How well do first-principles methods describe Cu2ZnGeTe4 (I-4)?

### Lattice thermal conductivity at 300 K
| source | value | notes |
|---|---|---|
| PBEsol | 10.44 W/(m K) | calculated |
| PET-OMAD-S (machine-learned potential) | 8.24 W/(m K) | calculated |
| r2SCAN+rVV10 | 10 W/(m K) | calculated |
| r2SCAN | 9.48 W/(m K) | calculated |
| experiment | 3.8 W/(m K) | thermal conductivity, 295 K, less the electrons' part, lattice part |